First-principles data

## Sc2AlN3 (#139), biaxial ε∥ = -2.4%, (110) plane
DFT (LDA) results
volume: 9.8 Å³/atom

## ordered Cd0.5Hg0.5S0.5Se0.5 (#156), biaxial ε∥ = -2%, (0001) plane
PET-OMAD-S (machine-learned potential) results
volume: 26.1 Å³/atom

## rock-salt columbium carbide
DFT (LDA) results
volume: 10.8 Å³/atom
expt.: volume 11.16 Å³/atom (diffraction)

## NaTlSb2Se4 (#12), ε_[001] = +1%, uniaxial
DFT-PBEsol results
volume: 26.6 Å³/atom

## In3As2Sb (#156), ε_[11-20] = -0.75%, uniaxial
PET-OMat-S (machine-learned potential) results
volume: 31.8 Å³/atom

## In5BN6 (#156)
DFT-r2SCAN results
volume: 14.2 Å³/atom

## LiMg2Ge (#225)
DFT-PBE results
volume: 19.1 Å³/atom

## BC2N (P2221), at 4 GPa
DFT-PBE results
volume: 5.9 Å³/atom

## WTeO6 (#99)
DFT-r2SCAN results
volume: 13.5 Å³/atom

## ScRu2 (#194)
DFT-PBEsol results
volume: 15.8 Å³/atom

## zirconium silicon telluride (#129), biaxial ε∥ = +1%, (100) plane
DFT (LDA) results
volume: 20.3 Å³/atom
expt.: unstrained ZrSiTe (P4/nmm): volume 21.58 Å³/atom (diffraction)

## RePtS2Te2 (Imm2), -1% biaxial strain in the (100) plane
DFT-PBEsol results
volume: 22.7 Å³/atom

## In4As3Sb (Cm), -1.6% uniaxial strain along [100]
PET-OMAD-S+D3(BJ) (machine-learned potential) results
volume: 28.6 Å³/atom

## LiBiHf2O6 (#123)
DFT-PBE results
volume: 13.9 Å³/atom

## B4 zinc monoxide
DFT (LDA) results
volume: 11.4 Å³/atom
expt.: volume 11.90 Å³/atom (298 K, diffraction)

## metallic silver (#225), at 9 GPa
EAM (force field) results
volume: 15.9 Å³/atom
expt.: Ag (Fm-3m) at ambient pressure: volume 16.87 Å³/atom (diffraction)

## LiPtF6 (#148), biaxial ε∥ = +0.75%, (0001) plane
DFT-PBE results
volume: 13.0 Å³/atom

## ordered Mg0.5Cd0.5Se (#156)
DFT-PBEsol results
volume: 27.2 Å³/atom

## MnNi2Al (#225), ε_[001] = -3%, uniaxial
DFT-PBEsol results
volume: 11.6 Å³/atom

## Nb3Au (Pm-3n)
SevenNet-0 (machine-learned potential) results
volume: 18.2 Å³/atom
expt.: volume 17.56 Å³/atom (diffraction)

## ordered Ge0.4Si0.6 (#12)
DFT-PBE results
volume: 21.6 Å³/atom

## hexagonal trisodium antimonide
DFT-PBEsol results
volume: 28.7 Å³/atom
expt.: volume 29.48 Å³/atom (diffraction)

## FeMn2Ni (#10)
DFT-PBEsol results
remark: doubtful
volume: 10.6 Å³/atom

## ordered Sn0.3Ge0.3Si0.4 (#44), ε_[010] = +1.5%, uniaxial
DFT-PBE results
volume: 25.9 Å³/atom

## CaSrZr2O6 (P4/mmm), at 15 GPa
rigid-ion Morse (force field) results
volume: 13.3 Å³/atom

## Zr2Ag (#139), at 6 GPa
DFT-PBEsol results
volume: 19.5 Å³/atom
expt.: Zr2Ag (I4/mmm) at ambient pressure: volume 21.08 Å³/atom (diffraction)

## Al3ScN4 (P-43m), +1.6% uniaxial strain along [110]
DFT-PBE results
volume: 11.7 Å³/atom

## ordered Sn0.125Si0.375Ge0.5 (#215), biaxial ε∥ = -2.25%, (111) plane
CHGNet 0.3.0 (machine-learned potential) results
volume: 23.5 Å³/atom

## Fe3CoNi2 (#123), biaxial ε∥ = +2%, (001) plane
SevenNet-0 (machine-learned potential) results
volume: 11.4 Å³/atom

## Mn4CoNi3Ge4 (Pm)
DFT-PBE results
volume: 13.0 Å³/atom

## Mg6Se5Te (R3)
DFT (LDA) results
volume: 26.5 Å³/atom

## WSeTe (#164), P-3m1-ordered, unlike-pair fraction 10%
PET-OMat-S+D3(BJ) (machine-learned potential) results
volume: 22.2 Å³/atom